Simulation summary

Formula & Space group & Case & lab value & Functional & Remark & Result \\
\hline
monoclinic Au$_3$CuSn$_4$ & C2/m & - & - & SevenNet-0 (machine-learned potential) & - & G$_{VRH}$ 9.60 GPa; aggregate Young's modulus Y (VRH) 27.56 GPa \\
alpha-quartz silica(0001) & P3$_2$21 & 7.3 Å film & SiO2 (phase not stated): electron affinity 0.9 eV & HSE06@PBE & - & electron affinity 4.34 eV \\
AgAl & P-6m2 & (11-20) surface, 5.9 Å film & - & DFT (PBEsol) & doubtful & electronic DOS in a window of about ±0.2 eV centered on the Fermi energy 0.316 states/eV per atom \\
tetragonal ZrN (zirconium nitride) & I4/mmm & substitutional carbon impurity at the nitrogen site, under -3% of biaxial strain in the (001) plane, 12.5% C & - & DFT-LDA & - & electronic DOS in a window of about ±0.4 eV centered on the Fermi energy 0.297 states/eV per atom \\
IrPtSi2 & Pmn21 & (100) surface, 7.1 Å film & - & DFT (PBE) & - & vacuum work function 4.87 eV \\
orthorhombic Ni$_2$Cu$_3$(001) & Immm & 12.7 Å film & - & DFT (PBE) & doubtful & net magnetic moment μ 0.05 μB/atom \\
rhombohedral CaTiO$_3$ (calcium titanate) & R-3 & - & CaTiO3 (Pnma): formation enthalpy -1661 kJ/mol (298 K, Kubaschewski's thermochemical tables) & DFT-LDA & doubtful: it includes the strain energy of another functional's geometry & enthalpy of formation -3.46 eV/atom \\
tetragonal PbFBr & P4/nmm & atomically thin sheet, 1 layer & - & HSE06@PBE & - & calculated minimum vertical band gap 4.475 eV \\
monoclinic BiSb$_3$Se$_2$Te$_4$ & Cm & substitutional arsenic impurity at the tellurium site (site 1 of 4), 1 in 12 & - & r2SCAN+D3(BJ) & doubtful: it includes the strain energy of another functional's geometry & ΔE$_{sub}$ 0.90 eV \\
Na4SeSO8 & F222 & neutral Na vacancy (site 2 of 2), 28-atom cell & - & DFT (r2SCAN) & - & calculated maximum bandgap in the neighbourhood of the Fermi energy 4.779 eV; calculated energy of the lowest unoccupied state relative to the highest occupied state 0.000 eV \\
cubic KLi$_3$ & Fm-3m & - & - & DFT (PBEsol) & doubtful: the cell and its end members may not have kept one structure & enthalpy of mixing ΔH$_{mix}$ with respect to pure Im-3m potassium and Im-3m lithium 167.1 meV atom⁻¹ \\
zinc-blende cadmium sulfide(110) & - & 8.3 Å film & CdS (phase not stated): ionisation energy 6.7 eV (single crystal, (110) face, 1x1 surface) & DFT (PBEsol) & - & ionization potential 6.00 eV \\